First-principles data

[rev-vdW-DF2] boron nitride in P-6m2, no. 187: average volume per atom = 9 Å^3/atom [expt.: BN (F-43m): volume = 5.91 Å³/atom (diffraction)]
[GFN1-xTB (tight binding)] silicon carbide in P3m1, no. 156, -0.75% biaxial strain in the (0001) plane: average volume per atom = 11 Å^3/atom [expt.: unstrained SiC (R3m): volume = 10.33 Å³/atom (diffraction)]
[DFT-PBE] indium antimonide: average volume per atom = 36 Å^3/atom [expt.: volume = 34.12 Å³/atom (diffraction)]
[DFT-PBE] H8 Lu1 Ti3 in Pm-3m, no. 221: average volume per atom = 8 Å^3/atom